Formula & Space group & System & Theory & Remark & Result & experiment \\
\hline
K2Li4Te3 & I4/mmm & - & DD-r2SCANH with spin-orbit coupling & - & computed band gap E$_g$ 4.08 eV & - \\
Y2Pt3Si & P-1 & no spin & r2SCAN & - & cell volume per atom 19.2 A^3/atom & - \\
orthorhombic Cs$_2$S$_4$Zn$_3$ & C222 & - & r2SCAN+rVV10 & - & formation energy per atom -1.15 eV per atom & - \\
cubic K$_3$S$_4$Ta & I$\bar{4}$3m & - & HSE06 & - & cell volume per atom 29.9 A^3/atom & K3S4Ta (Pnma): volume 29.71 Å³/atom (293 K, diffraction) \\
monoclinic F$_8$GePd & C2 & - & r2SCAN & - & ρ$_{calc}$ 4.69 g/cc; energy above the lowest-energy combination of other phases 26 meV per atom; cohesive energy per atom 3.42 eV per atom & - \\
half-Heusler HfPdSn & F-43m & - & HSE06 & - & computed minimum direct band gap 1.76 eV & - \\
monoclinic F$_6$LiNi$_2$ & C2 & - & r2SCAN+U & - & cell volume per atom 10.8 A^3/atom & - \\
hexagonal Pt$_3$Sn$_3$Y$_2$ & P6$_3$/mcm & non-spin-polarized & r2SCAN & - & computed band gap E$_g$ 0.00 eV & - \\
trigonal As$_2$Ba$_2$Se$_6$Sn & P$\bar{3}$ & - & r2SCAN & - & cell volume per atom 31.7 A^3/atom & - \\
Y3CrAl3Ge2 & P-62m & - & PBE & - & magnetic moment per atom 0.00 μ_B/atom & - \\
monoclinic GeMgO$_2$ & C2/c & - & r2SCAN+U & - & formation energy per atom -1.97 eV per atom & - \\
tetragonal BrI$_3$Th & P4$_1$ & - & HSE06 & - & computed minimum direct band gap 2.94 eV & - \\
Fe2RhSi & R-3m & - & r2SCAN & - & frozen-geometry energy gain of ferromagnetic over antiparallel order 68.0 meV per magnetic atom; change in the magnetic energy difference (antiparallel minus parallel) per 1% volume increase -0.66 meV per magnetic atom; local moment size ratio m$_{FM}$/m$_{AFM}$ 1.03; (V_↑↑ − V_↑↓)/V_↑↓ -0.21 % & - \\
Bi2ZnO6 & P-31m & - & HSE06 & - & computed minimum direct band gap 1.18 eV & Bi2ZnO6 (trirutile, P42/mnm): band gap 1.53 eV \\
monoclinic AgCrF$_5$ & C2/c & - & r2SCAN+U & - & ρ$_{calc}$ 4.52 g/cc & - \\
monoclinic Ba$_3$Fe$_2$O$_7$ & Pm & - & r2SCAN+U & - & magnetic moment per atom 0.00 μ_B/atom & - \\
monoclinic GaNa$_3$O$_6$Te & C2 & - & r2SCAN & - & formation energy per atom -1.72 eV per atom & - \\
monoclinic Fe$_3$O$_5$ & C2/m & - & r2SCAN & - & cell volume per atom 11.2 A^3/atom & - \\
monoclinic GeP & C2/m & - & r2SCAN+rVV10 & - & formation energy per atom -0.02 eV per atom & formation enthalpy -21 kJ/mol (298.15 K) \\
barite-type CaO$_4$S & - & - & r2SCAN & - & cell volume per atom 11.8 A^3/atom & CaO4S (Cmcm): volume 12.72 Å³/atom (diffraction) \\
RbAg4As2 & R-3m & - & r2SCAN & - & formation energy per atom -0.14 eV per atom & - \\
Li3B5O9 & C2 & - & r2SCAN & - & ρ$_{calc}$ 1.84 g/cc; cohesive energy per atom 6.09 eV per atom & - \\
monoclinic AlF$_8$Rh & C2/m & - & r2SCAN & - & magnetic moment per atom 0.00 μ_B/atom & - \\
monoclinic GaRbSe$_2$ & C2/c & - & r2SCAN & - & cell volume per atom 30.3 A^3/atom & - \\
orthorhombic Cl$_2$Fe$_2$O & Fddd & - & PBE+U & - & energy gain of the most stable altermagnetic configuration over the lowest non-altermagnetic one 9.6 meV per magnetic atom; average AM spin splitting 0.072 eV; largest altermagnetic band splitting 0.30 eV & - \\
tetragonal B$_2$PdS$_4$ & P4$_2$/mnm & - & HSE06 & - & computed band gap E$_g$ 1.87 eV & - \\
Mn$_{3}$Zr$_{3}$C & Fd$\bar{3}$m & - & r2SCAN & - & computed band gap E$_g$ 0.00 eV & - \\
tetragonal BrCu & I4/m & - & rev-vdW-DF2 & - & magnetic moment per atom 0.00 μ_B/atom & - \\
cubic H$_6$IrK$_2$Tl & Fm$\bar{3}$m & start: HSE06 & derived from G0W0 from HSE06 & - & one-shot GW bandgap correction ΔE$_g$ on top of HSE06 1.04 eV & - \\
LiFeAs & P4/nmm & kelvin: 600 & PBEsol+DMFT at 600 K, paramagnetic & - & paramagnetic bandgap E$_g$ calculated with DMFT 0.0 eV; largest long-lived local moment along one axis in paramagnetic DMFT 2.2 Bohr magnetons; max. local √⟨m_z²⟩ (DMFT) 2.66 Bohr magnetons & - \\
NaCuMnS2 & P3m1 & - & PBE & - & cell volume per atom 18.3 A^3/atom & - \\
monoclinic CrK$_2$O$_3$ & C2/c & - & r2SCAN+U & the magnetic order is undecided & magnetic moment per atom 0.33 μ_B/atom & - \\